Calculated properties

BeZnSTe [R3m], -0.8% uniaxial strain along [0001] by HSE06 → theoretical lowest direct band-gap energy E_dir 1.826 eV
γ′-trinickel aluminide, (001)-plane biaxial strain: +0.8% by MACE-MPA-0 (machine-learned potential) → total energy per atom referenced to zero strain 0.630 meV atom⁻¹, average of the two in-plane principal stresses (tension taken as positive) 1.095 GPa
Hf₃AuAl₃Si₂ [P6̄2m] by PBEsol (remark: without LO-TO splitting) → ω_max(Γ) 368 cm-1
ordered Ga₀.₅Al₀.₅As [P2/m], fixed GaAlP₂ cell by HSE06 → theoretical band gap 0.5 eV
TiPtGe [P6₃mc] by HSE06 → density of states within about 0.2 eV of the Fermi energy 0.266 states/eV per atom, G_H 61.73 GPa, Hill-averaged Young's modulus 163.6 GPa, c11 296.9 GPa, c12 172.7 GPa, c13 98.30 GPa
ordered GeS₀.₄Se₀.₆ [I4/mmm] by MACE-MPA-0 (machine-learned potential) → volume 22 Å³/atom
YV₂Sn₂ [I4/mmm], fixed YV₂Ge₂ cell by LAK → theoretical band gap 0.0 eV
TiIrSi [Pnma] by r2SCAN → density ρ 10.23 g/cc, mean distance to the closest neighbouring atom 2.483 angstrom, cell parameter a 6.263 angstrom, cell length b 3.855 angstrom, unit-cell parameter c 7.208 angstrom, average of the 12 shortest interatomic distances from the Ir site 2.731 angstrom
Fe₂PtPd [Cmmm] by EAM (force field) → volume 13 Å³/atom
MgCaAuAg [F-43m] by PBEsol (remark: without LO-TO splitting) → ω_max(Γ) 228 cm-1
SrPtZn₂ [R3m] by PBEsol → formation energy per atom -0.5 eV atom⁻¹
BaVPO6 [P312] by r2SCAN → theoretical band gap 1.8 eV
Heusler TiFe₂Sn, shear strain of +3.6% between the [001] and [110] directions by LDA → density of states within about 0.2 eV of the Fermi energy 0.233 states/eV per atom, ⟨v_F⟩ 1.585 10⁵ m/s, total energy per atom referenced to zero strain 6.290 meV atom⁻¹, tangential stress 4.339 GPa
FrAuSe [Cmcm] by r2SCAN+D3(BJ)-ATM → direction-averaged hole mass m_h (harmonic mean) 0.324 m₀
YCo2Si2 [I4/mmm] by WC → volume 14 Å³/atom
LaAuTe [P4/nmm] by PBEsol+D3(BJ) (remark: doubtful: it includes the strain energy of another functional's geometry) → formation energy per atom -1.0 eV atom⁻¹
Zr₂NiP [Amm2] by PBEsol (remark: without LO-TO splitting) → ω_max(Γ) 371 cm-1
Cu₂PS₄ [I4̄2m] by mBEEF (remark: doubtful: it includes the strain energy of another functional's geometry) → formation energy per atom -0.3 eV atom⁻¹
InGa₂Al₃Sb₆ [P3m1], (112̄0)-plane biaxial strain: -1% by HSE06 → theoretical band gap 0.8 eV
TaVB4 [Immm] by optB88-vdW (remark: doubtful: it includes the strain energy of another functional's geometry) → formation energy per atom -0.7 eV atom⁻¹
fluorite-type PtSn₂, (111)-plane biaxial strain: +2% by PBEsol → volume 23 Å³/atom; vs observed: unstrained PtSn2 (Fm-3m): volume = 22.19 Å³/atom (diffraction)
Rb2AuI [R-3m] by SevenNet-l3i5 (machine-learned potential) → volume 49 Å³/atom
V2GaC [R-3m] by PET-MAD-S 1.6 (machine-learned potential) → minimum optical phonon frequency ω_min at the Γ point (imaginary modes negative) 133.8 cm-1
BiSO₃F [P2₁/m] by r2SCAN → formation energy per atom -1.6 eV atom⁻¹
W₂Ru₂CN [Pm] by PET-OMat-S (machine-learned potential) (remark: without LO-TO splitting) → ω_max(Γ) 605 cm-1
Ba₄Pd₄Te₃Se [Imm2] by HSE06 → theoretical lowest direct band-gap energy E_dir 0.597 eV
ScPbO₂Cl [I4mm] by HSE06 → density ρ 5.842 g/cc, mean distance to the closest neighbouring atom 2.345 angstrom, cell parameter a 3.771 angstrom, unit-cell parameter c 12.78 angstrom, average of the 4 shortest interatomic distances from the Sc site 2.068 angstrom
infinite-layer CaFeO₂ [P4/mmm] by r2SCAN+rVV10 → magnetic moment per atom 0.9 μ_B/atom
MgIn₂GeN₄ [I4̄2m] by RS-DDH → theoretical lowest direct band-gap energy E_dir 2.088 eV
CuSnAs2 [I-42d] by SevenNet-0 (machine-learned potential) → bulk modulus B 58 GPa
scandium arsenate (ScAsO₄) [Cmmm] by LDA → theoretical band gap 0.6 eV
In₂GaN₃ [Pm] by vdW-DF-C09 (remark: doubtful: it includes the strain energy of another functional's geometry) → formation energy per atom -0.3 eV atom⁻¹